Crystal & Symmetry & Case & Theory & Remark & Result & measured \\
\hline
W$_{2}$TaB$_{2}$ & P4/mbm & - & SevenNet-0 (machine-learned potential) & without LO-TO splitting & ω$_{max}$(Γ) 591 1/cm & - \\
Sc$_{3}$InGa$_{2}$N$_{6}$ & P3m1 & - & PET-OMAD-S (machine-learned potential) & - & modulus of rigidity (Hill average) 117.1 GPa; Young's modulus E in the Hill approximation 293.3 GPa; elastic stiffness constant C$_{11}$ 376.0 GPa; elastic stiffness constant C$_{12}$ 123.0 GPa; elastic stiffness constant C$_{13}$ 93.21 GPa; elastic stiffness constant C$_{33}$ 402.7 GPa & - \\
Al$_{4}$TeSe$_{2}$S & Pm & - & HSE06+D3(BJ) & - & theoretical E$_{g}$^dir 1.601 eV; m$_{h}$* (harmonic average over directions) 0.430 m_0; modulus of rigidity (Hill average) 20.19 GPa; Young's modulus E in the Hill approximation 50.59 GPa; Poisson's ratio (Voigt–Reuss–Hill average) 0.253 & - \\
CdZnTe$_{2}$ & P-4m2 & - & GW (G0W0 from HSE06) & - & theoretical band gap 2.04 eV & - \\
In$_{3}$As$_{2}$S & P-3m1 & - & LDA & - & volume 21.6 Å³ per atom & - \\
ScHf$_{3}$N$_{4}$ & Cmmm & cell parameters taken from ScTi$_{3}$N$_{4}$ & r²SCAN & - & density of states N(E) averaged over approximately E$_{F}$ ± 0.2 eV 0.225 states/eV per atom & - \\
W$_{8}$Al$_{3}$B & P422 & - & MACE-MPA-0 (machine-learned potential) & - & volume 14.5 Å³ per atom & - \\
MgY$_{3}$O & Pm-3m & - & r²SCAN & - & bulk modulus 73 GPa & - \\
1T-SnSe2 & P-3m1 & +3% uniaxial strain along [11-20] & r2SCAN+rVV10 & - & total energy per atom referenced to zero strain 6.703 meV atom⁻¹; uniaxial stress (tension positive) 2.647 GPa & - \\
Hf$_{2}$SiN$_{4}$ & P-3m1 & - & r²SCAN & - & volume 13.4 Å³ per atom & - \\
CuIn2AsS2 & I-4m2 & - & PBEsol & - & softest optical mode frequency at q = 0 (negative if unstable) 44.17 1/cm; κ$_{L}$ perpendicular to c at 300 K 7.161 W/(m K) & - \\
ceria (CeO$_{2}$) & Fm-3m & -1.5% uniaxial strain parallel to [001] & r²SCAN & - & softest optical mode frequency at q = 0 (negative if unstable) 276.9 1/cm; lattice thermal conductivity at 300 K, averaged over x, y and z 15.71 W/(m K); κ$_{L}$ perpendicular to c at 300 K 15.53 W/(m K); c-axis component of the lattice thermal conductivity tensor at 300 K 16.07 W/(m K); mean κ$_{lat}$ of the monoisotopic crystal at T = 300 K 15.74 W/(m K) & unstrained CeO2 (Fm-3m): thermal conductivity = 10.8 W/(m K) (300 K), thermal conductivity = 11.5 W/(m K) (ceramic, 311 K, not fully dense, bulk density 6.20 g/cm3, high vacuum apparatus), thermal conductivity = 0.117 W/(cm K), or 11.7 W/(m K) (ceramic, 320.3 K, sintered, density 6.20 g/cm3) \\
Bi$_{4}$As$_{2}$S$_{3}$ & P-3m1 & - & LDA & - & volume 25.2 Å³ per atom & - \\
TiNbNi & Ima2 & - & PBEsol & - & polycrystalline longitudinal elastic wave velocity v$_{l}$ 5.721 km/s; speed of sound (shear waves, polycrystal) 2.534 km/s; Θ$_{D}$ (elastic) 347.3 K & - \\
LiCd2GaS4 & I-42m & -1.5% biaxial strain in the (001) plane & HSE03 & - & softest optical mode frequency at q = 0 (negative if unstable) 69.02 1/cm & - \\
LaPd2Al & P63/mmc & - & mBEEF & - & volume 20.6 Å³ per atom & - \\